Calculated properties

Calculations on La5Bi3 (P63/mcm) with r2SCAN+rVV10 yield a formation energy from the elements of -1.0 eV per atom.
Calculations on hexagonal Mn10Si3Sb3 (P-62m) with r2SCAN yield a formation energy from the elements of -0.1 eV per atom.
Calculations on Ni on Al's site in YAl7N8 (Cm) with r2SCAN, against HSE06's band edges yield a donor ionization energy of 3.73 eV, an acceptor ionization energy of 2.09 eV, a deepest defect level measured from the nearest band edge of 2.09 eV, a peak emission energy Eem of the defect of 1.84 eV and a classical capture barrier of 1.44 eV.
With r2SCAN, we obtain for the (0001) surface plane of hexagonal Y3Ni13B2 (P6/mmm) a r2SCAN energy change on adsorption of H2 without dissociation of -0.28 eV.
Calculations on cubic ordered Hg0.75Cd0.25Te (P-43m) with HSEsol yield a theoretical smallest valence-to-conduction band separation at the same k-point of 0.29 eV and a mass per unit volume of 7.48 g/cm^3.
Calculations on the (100) surface plane of monoclinic Hf4Zn2O (C2/m) with r2SCAN yield a surface energy of 1.6 J m⁻².
Calculations on cubic HfS (Fm-3m) with r2SCAN yield a magnetization M of 0.0 μB/atom.
Calculations on PdAl7W12O48 (P1) with r2SCAN yield a modulus of rigidity of 37 GPa and a Young's modulus of 82 GPa.
With r2SCAN, we obtain for the (21-31) surface of ScRh3Si2 (P6/mmm) a surface energy of 1.6 J m⁻².
Calculations on the (010) surface plane of orthorhombic Tl2Cu2S3 (Pnma) with r2SCAN yield a surface energy of 0.3 J m⁻².
Calculations on orthorhombic BaNdGaO4 (P2_12_12_1) with HSE06 (remark: without spin-orbit coupling) yield an n-type Fermi surface complexity factor Nv*K* from HSE06 of 0.9, a minimum eigenvalue of the electron effective mass tensor at the HSE06 level of 0.52 mₑ, a largest principal electron effective mass (HSE06) of 0.57 mₑ, a minimum same-k energy spacing from the lowest conduction band to the next near the conduction band minimum in HSE06 of 0.02 eV, an assured electron Fermi-surface complexity factor Nv*K* at the HSE06 level of 0.9 and an assured m*_DOS,e (HSE06) of 0.52 mₑ.
With r2SCAN+U, we obtain for ilmenite-type LiTaO3 a formation energy from the elements of -3.0 eV per atom. In experiments on LiTaO3 (hexagonal, R3c), the formation enthalpy is -1419.2 kJ/mol, or -2.9418 eV/atom (298 K).
With RPBE, we obtain for the (110) surface plane of half-Heusler LiMgSb (F-43m) an energy of nitrogen adsorption with the revised Perdew–Burke–Ernzerhof (RPBE) functional of 1.11 eV.
With r2SCAN, we obtain for Ru7B3 (P63mc) a modulus of rigidity of 116 GPa and a Young's modulus of 310 GPa.
Calculations on cubic ZnGa3 (Pm-3m) with r2SCAN yield a formation energy from the elements of 0.1 eV per atom.
Calculations on the (110) surface of LaZn3Si (I4mm) with r2SCAN yield an electron work function of 3.6 eV.
With r2SCANh, we obtain for tetragonal Ag7CuZn16B8O32 (I-42m) a magnetization M of 0.0 μB/atom.
Calculations on orthorhombic Sn8Ge7WF48 (Fmmm) with r2SCAN0 (remark: the magnetic order is undecided) yield a maximum local magnetic moment of 0.90 μB and a magnetization of 0.02 T.
With r2SCAN, we obtain for tetragonal Ti2Cu3 (P4/nmm) a maximum local magnetic moment of 0.43 μB, a magnetization of 0.00 T, an abs((N_↑ − N_↓)/(N_↑ + N_↓)) at EF of 0.00 % and an energy gain of the FM state over the most stable alternative spin configuration of -7 meV per magnetic atom.
Calculations on CaTi2SnO6 (Amm2) with HSE06 yield a magnetization M of 0.0 μB/atom.
Calculations on orthorhombic La2NBr2F (Ibam) (gap: G0W0, wavelength: 589, thickness: 500) with G0W0@r2SCAN yield a theoretical target G0W0 bandgap for the scissors-shifted spectrum of 4.70 eV.
Calculations on rhombohedral ScHfN2 (R-3m) with PBEsol yield a volume of 11 Å³ per atom.
Calculations on tetragonal Sr3SiO5 (I4/mcm) with r2SCAN+U ΔSCF, scaled to measurement yield a predicted lowest Ce³⁺ 4f → 5d excitation energy of 2.81 eV.
Calculations on rhombohedral Sr3(BO3)2 (R-3c) with r2SCAN+rVV10 yield a volume of 13 Å³ per atom. Measurements on it find a volume of 13.48 Å³/atom (diffraction).